r2SCAN+SOC predicts that K2Sn(SO4)2 [R-3m] has a r2SCAN gap with the coupling of 4.34 eV. r2SCAN+SOC predicts that dimorphite (tetraarsenic trisulfide) [Pnma] has a r2SCAN gap with the coupling of 2.15 eV. r2SCAN+SOC predicts that RbK2AgO2 [Pnnm] has a r2SCAN gap with the coupling of 2.08 eV. r2SCAN+SOC gives C6H4S4 [P21/c] a r2SCAN gap with the coupling of 1.39 eV. r2SCAN+SOC predicts that Cd3(AsO4)2 [P21/c] has a r2SCAN gap with the coupling of 2.38 eV. r2SCAN+SOC gives C15H15N3S [P-1] a r2SCAN gap with the coupling of 2.66 eV. r2SCAN+SOC predicts that Ag3SbO4 [P4_122] has a r2SCAN gap with the coupling of 0.23 eV. r2SCAN+SOC predicts that BaAlPaO5 [C2/c] has a r2SCAN gap with the coupling of 3.46 eV. r2SCAN+SOC predicts that 3R-Lu2CCl2 has a r2SCAN gap with the coupling of 1.17 eV. In experiments on Sr2ZnMoO6 (I4/m), the band gap is 2.7 eV (powder, diffuse reflectance). r2SCAN+SOC gives Sr2ZnMoO6 [C2/m] a r2SCAN gap with the coupling of 2.47 eV. r2SCAN+SOC gives C16H16BLiO20 [I-4] a r2SCAN gap with the coupling of 4.07 eV. r2SCAN+SOC gives Si5H8Cl4 [I-4] a r2SCAN gap with the coupling of 4.05 eV. r2SCAN+SOC gives C17H8Br2O3 [C2/c] a r2SCAN gap with the coupling of 2.29 eV. r2SCAN+SOC predicts that BaCa2CdCl8 [P2/m] has a r2SCAN gap with the coupling of 4.72 eV. When YScO3 (phase not stated) is measured, the band gap is 5.8 eV (film, co-sputtered on Ge). r2SCAN+SOC gives orthorhombic perovskite yttrium scandate a r2SCAN gap with the coupling of 5.06 eV. r2SCAN+SOC predicts that Ca5Ta4O15 [P-3m1] has a r2SCAN gap with the coupling of 3.48 eV. r2SCAN+SOC gives NaPbInF6 [P4_2nm] a r2SCAN gap with the coupling of 4.70 eV. r2SCAN+SOC gives C4H16In2N2Sb2Se7 [C2/c] a r2SCAN gap with the coupling of 2.46 eV. r2SCAN+SOC predicts that tin(II) methylphosphonate [P2_1/c] has a r2SCAN gap with the coupling of 4.17 eV. In the lab, Al4C3 (R-3m) shows a band gap of 3.0 eV (approximate value). r2SCAN+SOC gives rhombohedral Al4C3 [R-3m] a r2SCAN gap with the coupling of 1.70 eV. r2SCAN+SOC predicts that ScSeBr [Pmmn] has a r2SCAN gap with the coupling of 1.71 eV. r2SCAN+SOC gives C8H18N4O5 [C2] a r2SCAN gap with the coupling of 4.10 eV. r2SCAN+SOC predicts that Sr2SnSbAs [P2_1/m] has a r2SCAN gap with the coupling of 0.49 eV. r2SCAN+SOC predicts that YZnNpO6 [P-31c] has a r2SCAN gap with the coupling of 0.90 eV.